Formula; Space group; System; Method; Remark; Calculated energy band gap [eV]; experiment
Al11Ti5; P4mm, tetragonal; -; BEEF-vdW; -; 0.00; -
WPbCu6Se8; F-43m, cubic; -; LDA; -; 0.00; -
cinnabar-type CdTe; -; -; HSE06; doubtful; 0.85; CdTe (F-43m): band gap 1.4 eV (p-type electrode)
Ni5HfAs; P4/mmm, tetragonal; -; HSE06; -; 0.00; -
Ga4AlMn3Co8; Pm-3m, cubic; -; LDA; -; 0.00; -
Fe2TeS6; P42/mnm; at 20 GPa; AM05; -; 0.00; -
rock-salt HgO; -; initial symmetry I4/mmm; MS-PBEl; -; 0.00; HgO (Pnma): band gap 1.9 eV (powder)
Np2KTe6; Immm, orthorhombic; -; r2SCAN+SOC; -; 0.00; -
Mo4Pt5Pd; P4/mmm; -; HSE06; -; 0.00; -
AgNiB2Cl8; P-3m1, trigonal; -; PBEsol; -; 0.00; -
C7Br5N; Pc; -; HSEsol; -; 3.83; -
CdZnSr4Si4O2S12; P-4, tetragonal; +3% strain along the [100] axis, no transverse cell relaxation; RS-DDH; -; 4.87; -
Cd2InFe3; P4/mmm, tetragonal; -; TASK; -; 0.00; -
PtSnHfS6; P312, trigonal; -; revPBE0; -; 2.97; -
Mn3Hg2Se4Te; Imm2, orthorhombic; -; r2SCAN; doubtful: the gap is so narrow that the bands may be crossed or inverted; 0.06; -
CuCN; P6mm, hexagonal; +2.4% (11-20) biaxial strain; SCAN+rVV10; -; 1.06; -